Calculated properties

Q: What does DFT (PBEsol) give for Zn3SiGe2P6 (space group C2, monoclinic)?
A: The polycrystalline P-wave velocity is 6.255 km/s, the isotropic aggregate VS is 3.603 km/s and the ΘD (elastic) is 443.9 K.

Measurements on Ir3V (Pm-3m) find a volume of 13.83 Å³/atom (diffraction).
Task: estimate the HSE06 hybrid DFT result for Ir3V (space group P6_3/mmc, hexagonal).
Answer: mean atomic volume 13.6 Å3/atom

Task: estimate the r2SCAN meta-GGA result for SnSiC (space group Cm).
Answer: ΔHf 0.57 eV/atom

Task: estimate the DFT (PBEsol) result for Hf2ScN (space group Cmmm, orthorhombic).
Answer: B0 123 GPa

Q: What does PET-OMat-S (machine-learned potential) give for In6PSb5 (space group C222) (at 1 GPa)?
A: The mean atomic volume is 33.8 Å3/atom.

Experiment gives ZnSe (F-43m) a volume of 22.55 Å³/atom (diffraction).
Task: estimate the DFT-LDA result for zinc selenide (space group R3m, rhombohedral).
Answer: mean atomic volume 21.7 Å3/atom

Task: estimate the DFT (PBEsol) result for Zn3MgS2Te2 (space group C2, monoclinic).
Answer: mean atomic volume 24.2 Å3/atom

Q: What does DFT-LDA give for scandium niobate (space group C2/m, monoclinic)?
A: The conduction-band effective mass is 0.95 m_0.